Simulation summary

CsSe4 in Pbcm / r2SCAN+rVV10 / V/N: 32.9 Å3/atom; vs experiment: volume 33.06 Å³/atom (diffraction)
ordered Sn0.5Ge0.5O2 in P-421m, tetragonal / G0W0@r2SCAN, before the exciton / calculated fundamental gap from G0W0 without electron–hole interaction: 3.55 eV